First-principles data

Calculations on hexagonal NbGaBa2O6 (space group P63/mmc, #194) with r²SCANh yield a magnetization M of 0.0 Bohr magnetons per atom. Calculations on rhombohedral VKS2 (space group R-3m, #166) with HSE06 yield a theoretical minimum direct band gap of 2.31 eV. With r2SCAN, we obtain for tetragonal TiCa2O2S2 (space group I4/mmm, #139) a magnetization M of 0.0 Bohr magnetons per atom. Calculations on triclinic BaSbSe2F (space group P-1, #2) with HSE06 yield a theoretical energy gap of 1.9 eV. Calculations on monoclinic Be3(AsO4)2·2H2O (space group C2/c, #15) with an optimally tuned hybrid (PBE-based) yield a tuned amount of Fock exchange in the short range of 32.6 % and a mean-square spread of the Wannier orbital chosen for optimal tuning of 0.89 Å². Calculations on Li3BeZn2As3 (space group Imm2) with HSE06 yield a theoretical energy gap of 1.5 eV. Calculations on trigonal Tc3Nb3Na2Te6 (space group P31, #144) with r²SCAN+rVV10 yield a ρ of 6.67 g/cc, an energy above the convex hull of competing phases of -44 meV/atom and an E_coh of 4.73 eV per atom. With r2SCAN, we obtain for orthorhombic MnVSi (space group Pnma, #62) a ΔE_f of -0.4 eV per atom. With r2SCAN, we obtain for Rb2TlPdCl5 (space group Cmmm) a magnetization M of 0.0 Bohr magnetons per atom. With r2SCAN, we obtain for tetragonal InTh (space group I41/amd, #141) a largest atom-resolved magnetic moment of 0.11 μ_B, a magnetic polarization J of 0.06 T, a modulus of the electron spin polarization P(E_F) of 6 % and a ferromagnetic stabilization energy relative to the lowest competing magnetic order of 15 meV per magnetic atom. Calculations on hexagonal NiLaAs (space group P-6m2, #187) with r2SCAN yield a volume of 21 Å³/atom. Calculations on trigonal PbF2 (space group P31m, #157) with HSE06 yield a ΔE_f of -2.4 eV per atom. When PbF2 (phase not stated) is measured, the formation enthalpy is -158.5 kcal/mol (single crystal, 298 K). With PBE, we obtain for VS (space group Pnma) a shear modulus of 81.2 GPa and a Young's modulus of 206 GPa. Calculations on Ba2Cu2Te2Se (space group R-3m) with PBE yield a volume of 30 Å³/atom. Calculations on Ta4V2N3 (space group C2/m) with PBEsol yield a ρ of 13.15 g/cc and a DOS(E_F) of 0.47 per eV per atom. Calculations on rhombohedral MoGaO3 (space group R-3, #148) (transition: Néel) with r²SCAN linear response, mean field yield a linear-response MFA antiferromagnetic transition temperature T_N of 1949 K. With r²SCAN linear response, we obtain for rhombohedral VFeMnTe3 (space group R3m, #160) (transition: Néel) a Curie-Weiss temperature from linear response of -304 K, a magnon bandwidth from linear-response theory of 61 meV and a spin-wave velocity (linear response) of 17.1 km/s. With PBE, we obtain for tetragonal PaCsI6 (space group I41, #80) a volume of 78 Å³/atom. With r2SCAN, we obtain for K2IrH7 (space group Imm2) a volume of 14 Å³/atom. Calculations on rhombohedral RePtMn2F12 (space group R-3, #148) with r²SCAN+U yield a largest atom-resolved magnetic moment of 4.22 μ_B and a magnetic polarization J of 0.00 T. With HSEsol, we obtain for monoclinic LuCsSiS4 (space group C2/m, #12) a ΔE_f of -1.5 eV per atom. With HSE06+D3, we obtain for monoclinic TiZnBi2O6 (space group Pm, #6) a volume of 13 Å³/atom. With r²SCAN+U fit to orders, we obtain for tetragonal VOF2 (space group P4/nmm, #129) (transition: Néel) a Weiss temperature θ from a fit to spin-configuration energies of -100 K, a magnon bandwidth W from a fit to the energies of magnetic configurations of 52 meV and a magnon velocity v_m by energy-mapping analysis of 20.8 km/s. With r2SCAN, we obtain for orthorhombic LiBS3 (space group Aea2, #41) a magnetization M of 0.0 Bohr magnetons per atom. With r2SCAN, we obtain for tetragonal Co2KSb2 (space group I4/mmm, #139) a ΔE_f of 0.0 eV per atom. Calculations on triclinic CdLiBO3 (space group P-1, #2) with r2SCAN yield a volume of 11 Å³/atom. In the lab, it shows a volume of 10.99 Å³/atom (diffraction). With r²SCAN+rVV10, we obtain for tetragonal CoNa2S2 (space group P42/nmc, #137) a largest atom-resolved magnetic moment of 2.37 μ_B, a magnetic polarization J of 0.00 T and a ferromagnetic stabilization energy relative to the lowest competing magnetic order of -64.9 meV per magnetic atom. Calculations on monoclinic VNbSe4 (space group P2/m, #10) (double counting: fixed, kelvin: 600) with PBEsol+DMFT at 600 K with a fixed double counting, paramagnetic yield an energy gap from paramagnetic DMFT of 0.0 eV, a m*/m_DFT from DMFT of 2.0, a DMFT Sommerfeld coefficient C_el/T per formula unit of 26.1 mJ/(mol K²), a maximum persistent local magnetic moment along one axis in the paramagnetic state (DMFT) of 1.2 μ_B and a maximum DMFT instantaneous local moment √⟨m_z²⟩ of 2.11 μ_B. Calculations on rhombohedral FeCuCl6 (space group R3, #146) with r²SCAN+rVV10 yield a largest atom-resolved magnetic moment of 3.95 μ_B, a magnetic polarization J of 0.00 T and a ferromagnetic stabilization energy relative to the lowest competing magnetic order of -5 meV per magnetic atom. With r2SCAN, we obtain for rhombohedral Ni3W2Si (space group R-3m, #166) a ΔE_f of -0.3 eV per atom. With r2SCAN, we obtain for rhombohedral PbPd2Rb (space group R-3m, #166) a ρ of 7.11 g/cc, an energy above the convex hull of competing phases of 31 meV/atom, an E_coh of 3.18 eV per atom and a DOS(E_F) of 0.40 per eV per atom. Calculations on tetragonal ScThSi (space group I4/mmm, #139) with r2SCAN yield a bulk elastic modulus of 85 GPa.